Computed values

compound  symmetry  measured  method  result
Zr2FeCo  P4/mmm  -  DFT-r2SCAN  absorptive part ε2 of the interband dielectric function averaged from 800 to 2500 nm 18
ordered Ga0.75Al0.25N  Cm  Ga0.75Al0.25N (alloy, P63mc): band gap = 3.95 eV (film, 106 nm, 300 K, spectroscopic ellipsometry)  GW (G0W0 from r2SCAN)  theoretical minimum direct energy gap 4.09 eV; spectral weight of the quasiparticle peak at the VBM 0.79; quasiparticle residue at the bottom of the conduction band 0.82; bandgap calculated with spin–orbit coupling (SOC) 4.09 eV; theoretical minimum direct band gap with spin-orbit coupling 4.09 eV
MnGaTaO6  P42nm  -  r2SCAN+U  E above hull 26 meV per atom; crystal density 7.19 g/cm³; ΔHf (incl. SOC) -2.442 eV/atom
Cd5OS4  I-4m2  -  DFT-r2SCAN  bulk modulus B 67 GPa
Pd3Ag2As2  C2/m  -  DFT-r2SCAN  average QTAIM charge of Pd -0.12 e; average QTAIM charge of Ag 0.16 e; average QTAIM charge of As 0.02 e
C6H4N2S2  P2_1/c  -  r2SCAN+rVV10  Pugh ratio (K/G) 2.19; longitudinal sound velocity 3.74 km/s; transverse acoustic velocity 1.99 km/s; mean acoustic wave velocity 2.22 km/s; TD 290 K; κph,min 0.83 W/m-K
In  I41/acd  -  DFT-r2SCAN  real dielectric function ε1(633 nm) -36; imaginary part of the relative permittivity at 633 nm 16
Ta3MoSe2S6  Imm2  -  r2SCAN+rVV10  ħω_p 1.25 eV; rms band velocity at the Fermi level 2.09 ×10⁵ m/s; ρ0λ product 73.7 ×10⁻¹⁶ Ω m²; minimum unscreened plasma frequency 0.21 eV; largest principal plasma frequency 1.74 eV; electrical resistivity times electron mean free path (ρ·λ) for transport along the best axis 40.7 ×10⁻¹⁶ Ω m²